Simulation summary

According to HSE06 hybrid DFT, FeV2 (No. 164) has an E_form of 0.16 eV per atom. At the PBEsol+D3 level, AlBiF6 (No. 148) (external pressure of 8 GPa) shows a lowest optical phonon frequency at Γ (imaginary shown as negative) of 98.46 cm⁻¹. At the DFT-LDA level, AlPtMo6 (No. 200) shows an atomic volume of 14.8 Å^3/atom. At the MS-B86bl level, ZnRhSr (No. 74) (remark: doubtful: it includes the strain energy of another functional's geometry) shows an E_form of -0.24 eV per atom. At the MACE-MPA-0 (machine-learned potential) level, In6Ir (No. 123) (external pressure of 1 GPa) (remark: without LO-TO splitting) shows an ω_max(Γ) of 151 cm⁻¹. At the GGA-PBEsol level, Zr3ScN4 (No. 65) shows an intrinsic resistivity at 300 K of 13.2 μΩ cm. According to r2SCAN meta-GGA, HgTi2 (No. 139) has a lowest optical phonon frequency at Γ (imaginary shown as negative) of 94.31 cm⁻¹. According to GGA-PBEsol, Ga7As2Sb5 (No. 160) has an atomic volume of 26.9 Å^3/atom. According to BLYP, PtTa3B4 (No. 47) (remark: doubtful: it includes the strain energy of another functional's geometry) has an E_form of -0.58 eV per atom. At the r2SCAN meta-GGA level, In2MgSe2Te2 (No. 1) shows an atomic volume of 32.5 Å^3/atom. According to PET-OMAD-S (machine-learned potential), TiO2 (Pna21) (+2% uniaxial strain along [010]) has an atomic volume of 24.1 Å^3/atom. In experiments on unstrained TiO2 (P42/mnm), the volume is 10.41 Å³/atom (diffraction). According to GGA-PBEsol, CdBaO2 (No. 152) has an atomic volume of 19.2 Å^3/atom. Measurements on CdBaO2 (Pnma) find a volume of 16.86 Å³/atom (diffraction).